Computed values

Formula, Space group, Case, expt., Theory, Remark, Result
PdAlSn, F-43m, -, -, r2SCAN meta-GGA, -, lowest optical phonon at the zone centre (negative if imaginary) 174.0 cm⁻¹
CoPtH6, "R-3, no. 148", -, -, HSE06 hybrid DFT, without LO-TO splitting, highest zone-center phonon frequency 2103 cm⁻¹
Pt2Mo-type VNi2, -, -, -, PBEsol+DMFT, -, computed band gap 0.0 eV
SrMgAuAg, R3m, -, -, MS-PBEl, -, density of states within about 0.2 eV of the Fermi level 0.454 states/eV per atom; mean Fermi velocity 7.426 10⁵ m/s
Ti3Mo2Si2C7, "R3m, no. 160", -0.75% biaxial strain parallel to (0001), -, HSE06 hybrid DFT, -, "energy relative to the unstrained cell 1.662 meV/atom; mean in-plane stress, positive in tension -3.007 GPa"
Li5InF8, "I-4m2, no. 119", -, -, r2SCAN meta-GGA, -, transverse speed of sound in a polycrystal 3.163 km/s; elastic Debye temperature 498.2 K
hexagonal yttrium(III) oxide, "P-3m1, no. 164", +1.6% biaxial strain parallel to (0001), unstrained Y2O3 (Ia-3): volume 14.81 Å³/atom (diffraction), PET-MAD-S 1.6 (machine-learned potential), -, volume 14 Å³ per atom
NbPtGe, "P6_3mc, no. 186", -, -, r2SCAN meta-GGA, -, volume 16 Å³ per atom
CdSnBiSb, I212121, -, -, PET-OMAD-S (machine-learned potential), -, formation energy 0.1 eV per atom
RbMgTeI, P3m1, -, -, DFT-LDA, -, computed smallest direct gap 2.444 eV
Au2Al2SeS3, C2, -, -, HLE17, -, computed smallest direct gap 2.259 eV
A15 Ti3Hg, -, -, -, HSE06 hybrid DFT, -, formation energy -0.1 eV per atom
Pb6GeSn5, "P3m1, no. 156", -, -, r²SCAN+rVV10, doubtful: it includes the strain energy of another functional's geometry, formation energy 0.2 eV per atom
V2FePd5, "I4/mmm, no. 139", -, -, BEEF-vdW, -, density of states within about 0.2 eV of the Fermi level 1.174 states/eV per atom; spin polarisation near the Fermi level -23.01 %; largest spin moment on one atom 3.246 μB
Al3AsSb2, "P3m1, no. 156", -, -, HSE06 hybrid DFT, -, computed band gap 1.1 eV
CaRhO6Cl, P312, -, -, LAK, doubtful, mean electron effective mass 1.47 electron masses